r2SCAN meta-GGA predicts that TaW2MoP4 [P3m1, No. 156] has an electrical resistivity at 300 K of 18.8 μΩ-cm.

GGA-PBEsol gives TaNi6Ga [P-6m2, No. 187] an elastic stiffness coefficient c33 of 399.1 GPa, an elastic stiffness coefficient c44 of 62.99 GPa, a Poisson's ratio (Hill) of 0.331, a polycrystalline P-wave velocity of 5.590 km s⁻¹, a transverse wave speed cT in a polycrystalline solid of 2.811 km s⁻¹ and a Debye temperature from elastic constants of 416.4 K.

HSE06+D3(BJ) predicts that phosphorus [P2/m, No. 10] (under uniaxial strain of +0.5% in the [010] direction) (remark: without LO-TO splitting) has a maximum zone-center phonon frequency (no LO-TO splitting) of 493 1/cm. Experiment gives unstrained P (orthorhombic A17 black phosphorus, Cmce) a highest zone-centre phonon of 467 cm⁻¹ (Raman).

PET-OMat-S (machine-learned potential) gives Mg4CdZnO6 [P-3m1, No. 164] (under uniaxial strain of -0.8% in the [0001] direction) a V/N of 10.3 Å^3/atom.

GGA-PBEsol predicts that Sr6SiGeO2 [Imm2, No. 44] has a wavenumber of the lowest-lying optical phonon at the Brillouin zone centre (negative if imaginary) of 13.90 1/cm.

r2SCAN meta-GGA predicts that BaAg2Sn3 [P6/mmm, No. 191] has a bulk modulus B of 52 GPa.

LDA+U gives CsCoO2 [P4/nmm, No. 129] (remark: not the ground state; doubtful: it relaxed to a cell whose proportions differ from the given one's by over 8%) a magnetic moment of 1.00 μB/atom.

r2SCAN meta-GGA predicts that NaInPbO4 [I-4, No. 82] has a me* of 0.41 m_0.

PBEsol+D3 predicts that NaCu2AsTe4 [I-42m, No. 121] (remark: doubtful: it includes the strain energy of another functional's geometry) has an E_form of -0.05 eV atom⁻¹.

HSE06 hybrid DFT gives Ni2AuCu3 [P4/mmm] a V/N of 12.3 Å^3/atom.

PET-OMat-S (machine-learned potential) predicts that Mg3ZrCu4 [Im-3m] has a polycrystalline P-wave velocity of 4.569 km s⁻¹, a transverse wave speed cT in a polycrystalline solid of 2.190 km s⁻¹ and a Debye temperature from elastic constants of 288.9 K.

HSE06+D3 gives H5NI2 [Imm2, No. 44] a wavenumber of the lowest-lying optical phonon at the Brillouin zone centre (negative if imaginary) of 50.25 1/cm.